DFT results

inverse perovskite Ba3PbO / PBE+D3(BJ) / average volume per atom 33.8 A^3/atom [measured: volume 32.54 Å³/atom (diffraction)]
ordered ZnS0.8Te0.2 in I-4m2, tetragonal, (100)-oriented surface, 7.9-Å-thick slab / PBEsol (remark: doubtful: it includes the strain energy of another functional's geometry) / surface energy 0.42 J/m2
fcc Ir in Fm-3m, (001) surface, 3.8 Å film / vdW-DF-C09 (remark: doubtful: it includes the strain energy of another functional's geometry) / surface energy 4.01 J/m2
GaAlAs2, (11-20) film, about 8 Å thick ({110} on the underlying cubic axes), with Sb for the outermost As / PBE / electron affinity χ 3.88 eV
wurtzite gallium phosphide in P6_3mc, hexagonal, (11-20)-oriented surface, 9.6-Å-thick slab / PBEsol / ionization potential (IP) 5.46 eV [measured: GaP (F-43m): ionisation energy 6.05 eV]
CdInGaO4 in Imma, orthorhombic, neutral In-site vacancy, cell size N_atoms = 28 / PBE / net spin magnetic moment per cell 2.999 μ_B / maximum site-projected spin moment 0.350 μ_B
Cd2SO in P-4m2, tetragonal / r2SCAN (remark: doubtful: it includes the strain energy of another functional's geometry) / mixing enthalpy with respect to F-43m CdO and F-43m CdS 56.32 meV per atom
CoNiSi2 in P2_1, monoclinic / PBE / a-axis length 4.459 angstrom / unit-cell edge length b 4.465 angstrom / lattice parameter c 4.469 angstrom / density 6.487 g/cm³ / average nearest-neighbour interatomic distance 2.338 angstrom / β (conventional cell) 90.29 degrees
ZnP2O6 in C2/c, (001) surface, 4.7 Å film / PBE / average nearest-neighbour interatomic distance 1.567 angstrom / extent of the slab's atomic coordinates along the surface normal 6.343 angstrom / shortest nearest-neighbor distance 1.464 angstrom
W2Re in Fmmm, orthorhombic, (001)-oriented surface, 6.6-Å-thick slab / PBEsol / electronic density of states near the Fermi level (within about 0.2 eV) 1.004 states/eV per atom
cubic Laves phase yttrium dialuminide / r2SCAN / a-axis length 7.855 angstrom [measured: a = 7.86 Å (MgCu2 type (C15))]
wurtzite-derived magnesium germanium nitride, (010)-oriented surface, 10.0-Å-thick slab / PBE / average nearest-neighbour interatomic distance 1.892 angstrom / extent of the slab's atomic coordinates along the surface normal 8.618 angstrom / shortest nearest-neighbor distance 1.758 angstrom
dhcp Al in P63/mmc, (0001) surface, 11.8 Å film / PBEsol / average nearest-neighbour interatomic distance 2.824 angstrom / extent of the slab's atomic coordinates along the surface normal 9.468 angstrom / shortest nearest-neighbor distance 2.824 angstrom
B2 MnHg / PBE / a-axis length 3.302 angstrom [measured: a = 3.316 Å (CsCl type)]
3C-aluminum nitride, (110)-oriented surface, 10.8-Å-thick slab / revPBE+D3(BJ) (remark: doubtful: it includes the strain energy of another functional's geometry) / surface energy 2.93 J/m2
Ni3In2Sb2 in C2/m, monoclinic, (001)-oriented surface, 15.4-Å-thick slab / PBE / electronic density of states near the Fermi level (within about 0.2 eV) 0.575 states/eV per atom